Simulation summary

moncheite (PtTe$_2$), +3% uniaxial strain along [0001], other dimensions held; r²SCAN+D3(BJ); mean nearest-neighbour distance: 2.703 Å; minimum distance from Pt to its nearest neighbors: 2.703 Å; distance from Pt to its farthest first-shell neighbor: 2.703 Å
MnCoB2 (Pmn21); WC; density of states within about 0.2 eV of the Fermi energy: 0.510 states/eV per atom; spin polarization near the Fermi level: -47.23 %; highest spin moment of any atom: 1.649 μ_B
Pt$_3$Th (Pm$\bar{3}$m); SevenNet-0 (machine-learned potential); lowest zone-center optical phonon frequency (negative if imaginary): 53.67 cm^-1
cubic perovskite CsCdF3 (Pm-3m); GGA-PBE; ε$_s$: 9.6
ordered InGa$_{0.5}$Al$_{0.5}$O$_3$ (Cm), -2% biaxial strain in the (001) plane; GGA-PBEsol; CBM effective mass: 0.22 m0
ordered BaZr$_{0.5}$Ti$_{0.5}$Se$_3$ (P$\bar{3}$m1); RPBE; density of states within about 0.2 eV of the Fermi energy: 0.288 states/eV per atom
SnHfSe$_3$Te (Cm), +3% biaxial strain in the (100) plane, other dimensions held; PBE+D3(BJ); density of states within about 0.2 eV of the Fermi energy: 0.364 states/eV per atom; direction-averaged in-plane stress σ$_{ip}$ (positive for tension): 2.935 GPa
Ga$_2$FeRu (P4/mmm), at 6 GPa; GGA-PBEsol; density of states within about 0.2 eV of the Fermi energy: 1.005 states/eV per atom; average electron speed at the Fermi level: 3.099 10⁵ m/s; spin polarization near the Fermi level: -54.95 %; highest spin moment of any atom: 0.994 μ_B
Ni$_5$Sc (P6/mmm); GGA-PBEsol; magnetic moment per atom: 0.25 μB/atom
ZrSiO$_4$ (P6$_3$mc); GGA-PBE; calculated smallest direct gap: 5.310 eV
β-Ga2O3 (C2/m), +3% biaxial strain in the (001) plane; PBE+D3(BJ); energy relative to the unstrained structure: 18.64 meV/atom; direction-averaged in-plane stress σ$_{ip}$ (positive for tension): 9.100 GPa
La3YO6 (Pm), -1.5% biaxial strain in the (001) plane, other dimensions held; BLYP (remark: doubtful); CBM effective mass: 1.67 m0
ordered Cd$_{0.75}$Zn$_{0.25}$S (Cm), +2.4% uniaxial strain along [100]; HSE06@PBE; calculated electronic band gap: 2.14 eV
ordered Zr$_{0.5}$Ti$_{0.5}$N (R$\bar{3}$m), on the lattice of ZrMoN2; GGA-PBEsol; mean nearest-neighbour distance: 2.189 Å; average of the 6 shortest interatomic distances from the Ti site: 2.167 Å
ordered Sn$_{0.375}$Si$_{0.625}$ (P$\bar{4}$3m); r²SCAN (remark: without LO-TO splitting); ω$_{max}$(Γ): 428 cm^-1
ordered Sn$_{0.1}$Si$_{0.9}$ (I$\bar{4}$m2); GFN1-xTB (tight binding); stiffness matrix element C13: 62.39 GPa; stiffness matrix element C33: 124.3 GPa; stiffness matrix element C44: 47.05 GPa
matlockite-type BiOI; PBE0@PBE; calculated electronic band gap: 3.06 eV; vs experiment: band gap 1.83 eV (tetragonal, powder, UV-vis diffuse reflectance)
W; GGA-PBEsol; stiffness matrix element C44: 152.8 GPa; Hill-averaged Poisson ratio: 0.290; v$_L$ (polycrystal): 5.249 km/s; polycrystalline shear wave velocity: 2.856 km/s; Debye temperature from elastic constants: 378.8 K; vs experiment: C44 160 GPa (bcc), Poisson's ratio 0.28 (wire), longitudinal speed of sound 5410 m/s, transverse speed of sound 2887 m/s, or 2.887 km/s (293 K), Debye temperature 400 K (calorimetric, low-temperature limit)
ordered Hf$_{0.5}$Zr$_{0.5}$O$_2$, free-standing 2D crystal, -1% uniaxial strain in its plane, at right angles to a shortest lattice vector; HSE06@PBE; conduction band minimum below the vacuum level: 2.55 eV
Fe$_3$Zr$_2$Ge (P6$_3$/mmc), -2.4% biaxial strain in the (0001) plane; LDA; average volume per atom: 13.4 Å^3/atom
ZrY$_2$O$_5$ (Pnma), +2% uniaxial strain along [001]; GGA-PBEsol; lattice parameter along the a axis: 10.55 Å; b lattice parameter: 3.678 Å; lattice parameter c: 11.65 Å; D$_{calc}$: 5.126 g/cm³; mean nearest-neighbour distance: 2.120 Å; minimum distance from O to its nearest neighbors: 1.953 Å
AlIrRuTi (P4mm), -1% uniaxial strain along [110]; GGA-PBEsol (remark: without LO-TO splitting); ω$_{max}$(Γ): 409 cm^-1
MgO (Fm-3m), -1.5% biaxial strain in the (111) plane; GW (G0W0@PBE); calculated electronic band gap: 7.46 eV; vs experiment: unstrained MgO (Fm-3m): band gap 8.0 eV (probably optical gap)
ordered Cd$_{0.5}$Zn$_{0.5}$S (Cm), on the lattice of CdZnSe2; PBE0@PBE; calculated electronic band gap: 2.73 eV
Pb2ZrTiO6 (Pmm2); GGA-PBEsol (remark: doubtful); CBM effective mass: 1.03 m0
RuNiAl2 (Fm-3m); GGA-PBEsol; density of states within about 0.2 eV of the Fermi energy: 0.394 states/eV per atom; average electron speed at the Fermi level: 4.531 10⁵ m/s
Ti$_2$SnCaO$_6$ (Pmm2); MACE-MPA-0 (machine-learned potential) (remark: without LO-TO splitting); ω$_{max}$(Γ): 804 cm^-1
Li3PS4 (I-42m), +1.5% biaxial strain in the (110) plane, other dimensions held; GLLB-SC; calculated electronic band gap: 4.89 eV
NbTaCN (P3m1), at 7.5 GPa; WC; density of states within about 0.2 eV of the Fermi energy: 0.384 states/eV per atom; average electron speed at the Fermi level: 4.724 10⁵ m/s
LiFeP (P4/nmm), +4.5% uniaxial strain along [110]; GGA-PBEsol; average volume per atom: 13.5 Å^3/atom
HgO (P3$_2$21), -0.75% biaxial strain in the (0001) plane; GW (G0W0@PBE); calculated smallest direct gap: 2.164 eV
TiAl$_2$SrO$_6$ (R32); GGA-PBE; average volume per atom: 10.4 Å^3/atom